DFT results

When Co₃Ru₃Ni₂ (Pmm2) is calculated with DFT (PBEsol), the magnetic moment per atom is 0.1 μB per atom.

We ran r2SCANh on NiSb₂O₄ (P4₂/mbc) (remark: not the ground state) and found that its largest on-site spin moment is 1.709 μB.

We ran DFT (PBE) on TbFeB₄ (Pbam) and found that its a-axis length is 5.901 Å, its b lattice parameter is 11.42 Å and its cell parameter along the c axis is 3.390 Å.

We ran DFT (PBEsol) on CePd₂Ga₂ (P4/nmm) (+1.5% (110) biaxial strain) and found that its magnetic moment per atom is 0.1 μB per atom.

When CuInBi (I4mm) is calculated with rev-vdW-DF2, the ρ_calc is 9.302 g/cm3, the average nearest-neighbor distance is 2.914 Å, the a-axis length is 3.281 Å, the cell parameter along the c axis is 12.85 Å and the average nearest-neighbor distance at the 13-coordinate Bi site is 3.327 Å.

When Ga₂AlPAs₂ (P3m1) (+1.5% (112̄0) biaxial strain) is calculated with HSE06@PBE, the calculated band gap is 1.6 eV.

When HgZn₇SeTe₇ (Pm) is calculated with rSCAN, the CBM effective mass is 0.13 m0.

We ran DFT (PBE) on hexagonal nickel monoselenide (P6₃/mmc) (-2% (0001) biaxial strain) and found that its atomic volume is 15 Å³/atom. Experimentally, unstrained NiSe (P63/mmc) has a volume of 15.55 Å³/atom (diffraction).